Calculated properties

[HSE06+D3(BJ)] La2CCl2 [P-3m1], on the lattice of Gd2CCl2: calculated minimum direct band gap = 0.735 eV
[PBEsol] KLiMgS₂ [No. 119]: elastic constant C13 = 11.79 GPa, elastic constant C33 = 45.37 GPa, elastic constant C44 = 3.38 GPa, ν_H = 0.317
[SevenNet-0 (machine-learned potential)] Zn₄SeTe₃ [No. 166]: E_form = -0.26 eV atom⁻¹
[rev-vdW-DF2] CaRhAg [No. 74] (remark: doubtful: it includes the strain energy of another functional's geometry): E_form = -0.32 eV atom⁻¹
[DD-r²SCANH] Sr₂Ca₂MgCdAs₂Sb₂ [No. 8]: calculated bandgap energy = 1.73 eV
[PBEsol] Cs₄KClI₄ [No. 71] (remark: doubtful: the cell and its end members may not have kept one structure): Cs₅ClI₄–K₅ClI₄ mixing energy (Immm endmembers as reference) = 6.162 meV atom⁻¹
[PET-OMat-S (machine-learned potential)] MnPt₂Ga [No. 225] (remark: without LO-TO splitting): ω_max(Γ) = 200 cm-1
[SCAN] KAlSe₂ [No. 166]: electron effective mass = 0.37 m_0
[PBEsol+DMFT] TiFeTe [No. 216]: largest persistent d-electron local moment in the paramagnet = 0.052 μB, max. instantaneous d moment = 1.639 μB
[PBEsol] MgCd2ZnSe4 [Pm], at 0.5 GPa: calculated minimum direct band gap = 1.040 eV
[GW (G₀W₀@PBE)] InAu₂AsS₄ [No. 1]: calculated minimum direct band gap = 2.020 eV
[PBEsol] Pd₂SO [No. 69]: polycrystalline longitudinal sound velocity = 4.814 km s⁻¹, speed of sound (shear waves, polycrystal) = 1.792 km s⁻¹, Debye characteristic temperature from elastic data = 244.9 K
[PET-OMAD-S (machine-learned potential)] CdGaSbSe [R3m], -2% biaxial strain in the (0001) plane: elastic strain energy = 6.840 meV atom⁻¹, direction-averaged in-plane stress σ_ip (positive for tension) = -2.002 GPa
[LDA] α-GeTe [R3m], -1% uniaxial strain along [1-100]: mean atomic volume = 25.9 Å^3/atom [experimental value: unstrained GeTe (Fm-3m): volume 26.81 Å³/atom (diffraction)]
[r2SCAN] Sc₂InAlN₄ [No. 166], +0.75% (0001) biaxial strain: elastic strain energy = 1.770 meV atom⁻¹, direction-averaged in-plane stress σ_ip (positive for tension) = 3.731 GPa
[HISS] HfRuCuSi₂ [No. 119], +2.25% (001) biaxial strain (remark: without LO-TO splitting): ω_max(Γ) = 545 cm-1